Measurements on unstrained BaTiO3 (P4mm) find a static permittivity of 1700 (ceramic, 298 K). Within PBE, tetragonal BTO (-3.6% biaxial strain in the (001) plane) is found to have a static dielectric constant ε_0 of 41.0.
hexagonal lanthanum oxysulfide (#164) (-1.2% biaxial strain in the (11-20) plane) was studied in PBEsol, where its static dielectric constant ε_0 equals 15.8.
Within PBE, tetragonal TiZrBa₂O₆ (#99) (started as P4mm) is found to have a static dielectric constant ε_0 of 70.7.
Experiment gives AlP (F-43m) a static permittivity of 9.8 (zincblende). Within PBE, zinc-blende AlP (F-43m) is found to have a static dielectric constant ε_0 of 10.4.
cubic SnZrBa₂O₆ (#225) was studied in PBEsol, where its static dielectric constant ε_0 equals 28.4.
orthorhombic AlGa₃N₄ (#38) (+2% uniaxial strain along [010], other dimensions held) was studied in PBEsol, where its static dielectric constant ε_0 equals 10.2.
As measured, unstrained BN (hexagonal, P63/mmc) has a static permittivity of 4.08 (ceramic, 298 K, at 1 MHz). Within PBE, wurtzite boron nitride (+3% biaxial strain in the (0001) plane, other dimensions held) is found to have a static dielectric constant ε_0 of 7.2.
HfSnO4 (Cmmm) (+3% biaxial strain in the (001) plane) was studied in LDA, where its static dielectric constant ε_0 equals 18.7.
hexagonal MgNaP (#186) (+2.25% biaxial strain in the (0001) plane) was studied in LDA (remark: doubtful), where its static dielectric constant ε_0 equals 11.6.
Within PBE, Mg3ZnO4 (Pm-3m) (+3.6% shear strain between [001] and [110]) is found to have a static dielectric constant ε_0 of 13.9.
In experiments on HfO2 (phase not stated) at ambient pressure, the static permittivity is 25 (bulk value). Within PBEsol, t-hafnia (at 12 GPa) (remark: doubtful) is found to have a static dielectric constant ε_0 of 30.5.
tetragonal PbZrBa₂O₆ (#87) was studied in PBEsol, where its static dielectric constant ε_0 equals 32.1.
In experiments on ZnS (phase not stated) at ambient pressure, the static permittivity is 8.3 (300 K). Within PBEsol, 15R-zinc sulphide (at 9 GPa) is found to have a static dielectric constant ε_0 of 8.1.
Within PBE, orthorhombic AlScN₂ (#59) (remark: doubtful) is found to have a static dielectric constant ε_0 of 69.6.
In the lab, CeO2 (Fm-3m) shows a static permittivity of 26 (bulk). tetragonal cerium dioxide (#136) was studied in LDA, where its static dielectric constant ε_0 equals 23.8.
trigonal Al₃P₂As (#156) (-1% uniaxial strain along [0001]) was studied in PBE, where its static dielectric constant ε_0 equals 10.8.
Within PBE, tetragonal NaLuSSe (#109) (+1.5% uniaxial strain along [110]) is found to have a static dielectric constant ε_0 of 24.6.
As measured, unstrained ZnO (P63mc) has a static permittivity of 9.26. Within LDA, B4 zinc(II) oxide (+1.5% shear strain between [11-20] and [0001]) (remark: doubtful) is found to have a static dielectric constant ε_0 of 9.7.
Experimentally, unstrained KMgF3 (Pm-3m) has a static permittivity of 5.39 (single crystal, infrared reflectivity at room temperature). Within PBEsol, cubic perovskite potassium magnesium trifluoride (+3% biaxial strain in the (001) plane) is found to have a static dielectric constant ε_0 of 8.3.
3C-germanium carbide (+2.4% uniaxial strain along [111]) was studied in r2SCAN, where its static dielectric constant ε_0 equals 10.7.
orthorhombic BaBr2 (Pnma) (at 2 GPa) was studied in PBEsol, where its static dielectric constant ε_0 equals 9.2.
Within PBEsol, Al2PAs (Pmn21) (+0.8% biaxial strain in the (001) plane) is found to have a static dielectric constant ε_0 of 11.2.
Within PBE, orthorhombic HgMg₃O₄ (#65) (remark: doubtful) is found to have a static dielectric constant ε_0 of 23.7.
Within LDA, tetragonal ZnMgO₂ (#123) is found to have a static dielectric constant ε_0 of 15.0.
cubic potassium fluorosilicate was studied in PBE, where its static dielectric constant ε_0 equals 6.4.
WS2 (P63/mmc) (-1.5% biaxial strain in the (0001) plane) was studied in PBE+D3(BJ), where its static dielectric constant ε_0 equals 11.6.
monoclinic Al₂InSc₃N₆ (#8) (-1.5% biaxial strain in the (001) plane) was studied in PBEsol (remark: doubtful), where its static dielectric constant ε_0 equals 34.8.
Experiment gives unstrained CdF2 (Fm-3m) a static permittivity of 8.33 (300 K, 100 kHz to 10 MHz). fluorite CdF2 (Fm-3m) (+2% biaxial strain in the (111) plane) was studied in PBE, where its static dielectric constant ε_0 equals 9.8.
cubic HfSr₂GeO₆ (#225) was studied in PBEsol, where its static dielectric constant ε_0 equals 30.6.
Within PBEsol, Cs2LiLuCl6 (Fm-3m) is found to have a static dielectric constant ε_0 of 9.7.
trigonal Na₆S₅O (#157) was studied in PBEsol (remark: doubtful), where its static dielectric constant ε_0 equals 8.7.
Within PBEsol, tetragonal AlGaMgSe₄ (#82) is found to have a static dielectric constant ε_0 of 9.0.